Simulation summary

* chalcopyrite magnesium silicon diphosphide, magnesium-site gallium, 1/16 substitution: r2SCAN calculated width of the largest electronic gap close to E_F 1.564 eV, calculated E_LUMO − E_HOMO 0.000 eV [experiment: undoped MgSiP2 (chalcopyrite, I-42d): band gap 2.34 eV (UV-vis-NIR transmittance)]
* Cd₂HgZn₃S₆ (No. 156), zinc-site gallium (site 1 of 3), 1/12 substitution: r2SCAN (remark: doubtful: the moment doesn't fit the electron count, so bands are partly filled on this k-mesh) calculated width of the largest electronic gap close to E_F 0.914 eV, calculated E_LUMO − E_HOMO 0.000 eV
* orthorhombic zinc silicon nitride (No. 33), nitrogen-site germanium (site 2 of 2), 1/16 substitution: HSE06 calculated width of the largest electronic gap close to E_F 1.485 eV, calculated E_LUMO − E_HOMO 0.999 eV, total spin magnetic moment of the cell 1 μB, highest spin magnetic moment among all atomic sites 0.208 μB
* FrCdCl₃ (No. 221), cadmium-site zinc, 1/8 substitution: SCAN+rVV10 calculated width of the largest electronic gap close to E_F 2.285 eV, calculated E_LUMO − E_HOMO 2.285 eV
* MgCd₃Zn₂O₆ (No. 8), zinc-site nickel (site 1 of 2), 1/4 substitution: HSE06 calculated width of the largest electronic gap close to E_F 1.402 eV, calculated E_LUMO − E_HOMO 1.402 eV, total spin magnetic moment of the cell 2 μB, highest spin magnetic moment among all atomic sites 1.707 μB
* In3Ga5P5As3 (Pmm2): HSE06 calculated width of the largest electronic gap close to E_F 1.361 eV, calculated E_LUMO − E_HOMO 1.361 eV
* SnSi₇C₈ (No. 160), silicon-site phosphorus (site 3 of 7), 4.76% P doping: r2SCAN calculated width of the largest electronic gap close to E_F 0.670 eV, calculated E_LUMO − E_HOMO 0.000 eV
* In₃Ga₄P₃As₄ (No. 8): HSE06 calculated width of the largest electronic gap close to E_F 0.677 eV, calculated E_LUMO − E_HOMO 0.677 eV
* Li10C19PO20 (Cm): MN15 calculated width of the largest electronic gap close to E_F 3.517 eV, calculated E_LUMO − E_HOMO 3.517 eV, highest spin magnetic moment among all atomic sites 0.224 μB
* ZnFePO₅ (No. 2), phosphorus-site arsenic, 1/4 substitution: HISS (remark: doubtful) calculated width of the largest electronic gap close to E_F 4.487 eV
* BaTiV2O8 (C2/m): r2SCAN+D3(BJ) calculated width of the largest electronic gap close to E_F 2.807 eV, calculated E_LUMO − E_HOMO 2.807 eV
* BaAlBO3F2 (P63/m), neutral B vacancy, 48-atom cell: PBEsol calculated width of the largest electronic gap close to E_F 4.931 eV, calculated E_LUMO − E_HOMO 0.000 eV [experiment: undoped BaAlBO3F2 (P-62c): optical gap 7.52 eV (UV absorption edge)]
* Sn₂PtS₄Se₂, neutral selenium vacancy defect (next to 1 Pt and 2 Sn) in a sheet, 27 atoms/cell: HSE06 calculated width of the largest electronic gap close to E_F 1.752 eV, calculated E_LUMO − E_HOMO 1.752 eV
* stannite Cu₂HgGeS₄ (No. 121), germanium-site scandium, 1/4 substitution: HSE06 calculated width of the largest electronic gap close to E_F 1.308 eV, calculated E_LUMO − E_HOMO 0.000 eV [experiment: undoped Cu2HgGeS4 (high-temperature orthorhombic, Pmn21): band gap 1.6 eV]
* CuAlSe2 (P42/m), Zn substituting for Cu, 1 in 8: LDA (remark: doubtful: the cell's symmetry or starting geometry may have kept it from a lower structure) calculated width of the largest electronic gap close to E_F 1.478 eV, calculated E_LUMO − E_HOMO 0.157 eV [experiment: undoped CuAlSe2 (chalcopyrite, I-42d): band gap 2.67 eV]
* CuI2O6 (P21): BLYP calculated width of the largest electronic gap close to E_F 1.544 eV, calculated E_LUMO − E_HOMO 0.432 eV
* Sr₂CuO₂At (No. 166): DD-RSH-CAM calculated width of the largest electronic gap close to E_F 4.204 eV, calculated E_LUMO − E_HOMO 4.204 eV
* RbK₂SbBr₆ (No. 146), bromine-site iodine (site 2 of 2), 1/18 substitution: HSE06 calculated width of the largest electronic gap close to E_F 3.821 eV, calculated E_LUMO − E_HOMO 3.821 eV
* Cd₃Zn₃S₄Se₂ (No. 115), neutral sulfur vacancy defect (site 2 of 2), 24 atoms/cell: DD-r2SCANH calculated width of the largest electronic gap close to E_F 2.426 eV, calculated E_LUMO − E_HOMO 2.426 eV
* Bi₂In₂Sb₂Te₉, bismuth-site tin in a sheet, 1/4 substitution: HSE06 calculated width of the largest electronic gap close to E_F 0.417 eV, calculated E_LUMO − E_HOMO 0.000 eV
* CaIn₂PbCl₆ (No. 146): AM05 calculated width of the largest electronic gap close to E_F 3.391 eV, calculated E_LUMO − E_HOMO 3.391 eV
* KAuSe₂ (No. 127), gold-site magnesium, 25% Mg doping: HSE06 calculated width of the largest electronic gap close to E_F 1.240 eV, calculated E_LUMO − E_HOMO 0.000 eV
* CaPdSeO₆ (No. 149), neutral hydrogen at an interstitial site, 27 atoms/cell: DSH calculated width of the largest electronic gap close to E_F 3.863 eV, calculated E_LUMO − E_HOMO 3.863 eV, total spin magnetic moment of the cell 1 μB, highest spin magnetic moment among all atomic sites 0.660 μB
* InVO4 (Cmcm), Al substituting for V, 1 in 6: B3LYP calculated width of the largest electronic gap close to E_F 2.561 eV, calculated E_LUMO − E_HOMO 2.561 eV, total spin magnetic moment of the cell 2 μB, highest spin magnetic moment among all atomic sites 0.776 μB